DFT results

We ran Tersoff (force field) on ordered Si$_{0.5}$Ge$_{0.5}$ (P3m1, trigonal) and found that its elastic constant C44 is 51.35 GPa, its Poisson's ratio (Hill average) is 0.232, its Vickers hardness (empirical estimate) is 8.521 GPa, its longitudinal speed of sound in a polycrystal is 6.410 km/s, its transverse speed of sound in a polycrystal is 3.789 km/s and its elastic Debye temperature is 451.0 K.

We ran GGA-PBEsol on vacancy-ordered double perovskite Cs$_{2}$WCl$_{6}$ (Fm$\bar{3}$m, cubic) and found that its Poisson's ratio (Hill average) is 0.279, its longitudinal speed of sound in a polycrystal is 2.197 km/s, its transverse speed of sound in a polycrystal is 1.216 km/s and its elastic Debye temperature is 131.3 K.

When Hf2NbTa2C5 (Imm2) (+2.25% shear strain between [100] and [001]) is calculated with r²SCAN (remark: doubtful: the k-mesh, or the interpolation on it, may be too coarse), the density of states within about 0.2 eV of the Fermi level is 0.285 states/eV per atom.

When AlB$_{3}$Sb$_{4}$ (P$\bar{6}$m2, hexagonal) is calculated with LDA (remark: doubtful), the density of states within about 0.2 eV of the Fermi level is 0.083 states/eV per atom.

When marcasite RuP$_{2}$ (+2% strain applied along the [100] axis) is calculated with LDA, the volume is 14 Å³/atom. Experimentally, unstrained RuP2 (Pnnm) has a volume of 14.42 Å³/atom (diffraction).

When ordered HgS$_{0.8}$Se$_{0.2}$ (R3m, rhombohedral) is calculated with Stillinger-Weber (force field) (remark: without LO-TO splitting), the top optical phonon is 346 cm-1.

When BiSb5Te6 (P3m1) (+2.4% biaxial strain in the (0001) plane, other dimensions held) is calculated with PBE+D3(BJ), the energy relative to the unstrained cell is 11.38 meV/atom and the mean in-plane stress, positive in tension is 2.283 GPa.

We ran GGA-PBEsol on HfTiVN3 (P3m1) (+0.8% biaxial strain in the (11-20) plane) (remark: doubtful) and found that its density of states within about 0.2 eV of the Fermi level is 0.517 states/eV per atom.

When Na$_{3}$CrO$_{3}$ (P2$_{1}$3, cubic) is calculated with PBE+U, the volume is 17 Å³/atom.

We ran MACE-MPA-0 (machine-learned potential) on a 2D sheet of Hf$_{2}$PtS$_{5}$Se (+2% in-plane uniaxial strain perpendicular to the shortest lattice vector) and found that its energy relative to the unstrained cell is 2.224 meV/atom and its uniaxial stress, positive in tension is 0.965 N/m.

When CuAl2CGe (P3m1) is calculated with GGA-PBEsol (remark: doubtful: it includes the strain energy of another functional's geometry), the energy of formation is 0.3 eV/atom.

We ran GGA-PBEsol on Ba$_{2}$SnTiO$_{6}$ (Fm$\bar{3}$m, cubic) (under uniaxial strain of +2% in the [001] direction, other dimensions fixed) and found that its mean distance to the nearest neighbour is 2.173 Å, its shortest distance from Sn to its first shell of neighbours is 2.083 Å and its longest distance from Sn to its first shell of neighbours is 2.121 Å.

When Ba2BiTaO6 (Pmm2) is calculated with GGA-PBEsol (remark: doubtful), the lowest optical phonon at the zone centre (negative if imaginary) is 33.09 cm⁻¹.

When Sr2TiNbO6 (I4/m) (+1% uniaxial strain along [100]) is calculated with r²SCAN, the lattice constant c is 7.957 Å, the density is 5.422 g/cm³, the mean distance to the nearest neighbour is 2.129 Å, the shortest distance from Sr to its first shell of neighbours is 2.703 Å, the longest distance from Sr to its first shell of neighbours is 2.931 Å and the mean transverse strain is -0.252 %.

We ran GGA-PBEsol on ordered Ba$_{0.5}$Sr$_{0.5}$TiO$_{3}$ (P4mm, tetragonal) (+3% equibiaxial strain in (001)) and found that its lattice constant a is 4.047 Å, its lattice constant c is 7.740 Å, its density is 5.459 g/cm³, its mean distance to the nearest neighbour is 2.125 Å, its longest distance from Sr to its first shell of neighbours is 2.862 Å and its strain normal to the (001) plane is -2.576 %.

We ran SCAN on C14 Laves phase ZrCr$_{2}$ (remark: doubtful: it includes the strain energy of another functional's geometry) and found that its energy of formation is 0.0 eV/atom.

We ran PET-OMat-S (machine-learned potential) on PtNiCu$_{2}$Al$_{4}$ (Pmm2, orthorhombic) and found that its volume is 13 Å³/atom.

We ran GGA-PBE on FeIr (R$\bar{3}$m, rhombohedral) and found that its net moment is 0.0 μB/atom.

When RuIrNiCu (Pmm2, orthorhombic) is calculated with GGA-PBE, the longest distance from Ni to its first shell of neighbours is 2.686 Å.

When TiSiO$_{4}$ (C2, monoclinic) (+4.5% strain applied along the [001] axis) is calculated with MACE-MPA-0 (machine-learned potential), the energy relative to the unstrained cell is 8.887 meV/atom and the uniaxial stress, positive in tension is 3.627 GPa.

We ran PET-OMAD-S (machine-learned potential) on Ni$_{2}$NCl (P$\bar{4}$m2, tetragonal) and found that its volume is 13 Å³/atom.

We ran GGA-PBE on La$_{2}$TiMnS$_{6}$ (Fm$\bar{3}$m, cubic) and found that its calculated band gap is 0.0 eV.

We ran PET-OMAD-S (machine-learned potential) on SnSi$_{2}$CGe$_{2}$ (Imm2, orthorhombic) and found that its volume is 19 Å³/atom.

We ran LDA on FeNiB$_{2}$ (I$\bar{4}$m2, tetragonal) and found that its density of states within about 0.2 eV of the Fermi level is 0.663 states/eV per atom, its spin polarisation near the Fermi level is -53.19 % and its largest spin moment on one atom is 0.946 μB.